Crystal & Symmetry & System & Theory & Remark & Highest Γ-point phonon frequency [1/cm] & lab value \\
\hline
Na3SbS4 & I-43m & +1% uniaxial strain along [111] & DFT-PBEsol & without LO-TO splitting & 371 & - \\
ordered In0.5Ga0.5P0.5Sb0.5 & Pmm2, no. 25 & under biaxial strain of -0.8% in the (010) plane & PET-MAD-S 1.6 (machine-learned potential) & without LO-TO splitting & 308 & - \\
ordered W0.5Mo0.5N & P-6m2, no. 187 & - & DFT-PBE & without LO-TO splitting & 497 & - \\
cuprite (cuprous oxide) & - & - & PBE+D3 & without LO-TO splitting & 645 & highest zone-centre phonon = 79 meV (Γ4- (Γ15-) mode) \\
HfTi3 & P4/mmm & - & PET-OMAD-S (machine-learned potential) & without LO-TO splitting & 210 & - \\
SnCd3Se3Te & P3m1, no. 156 & constrained to the Cd3ZnSe3Te lattice & PET-OMAD-S (machine-learned potential) & without LO-TO splitting & 220 & - \\
MoTi2HfN4 & P4/mmm, no. 123 & - & MACE-MPA-0 (machine-learned potential) & without LO-TO splitting & 527 & - \\
SiC7 & P-43m & - & DFT-PBEsol & without LO-TO splitting & 1224 & - \\
InHgScC2 & P-4m2, no. 115 & - & DFT-PBE & without LO-TO splitting & 388 & - \\
anatase-type ZrO2 & I41/amd & - & DFT-PBEsol & without LO-TO splitting & 616 & ZrO2 (monoclinic, P21/c): highest zone-centre phonon = 753 cm⁻¹ (powder, Raman spectroscopy) \\
monoclinic gallium(III) sulfide & - & - & DFT-PBEsol & without LO-TO splitting & 393 & highest zone-centre phonon = 407 cm⁻¹ (powder, Raman scattering) \\
titanium orthosilicate & Cmmm, no. 65 & - & BLYP & without LO-TO splitting & 813 & - \\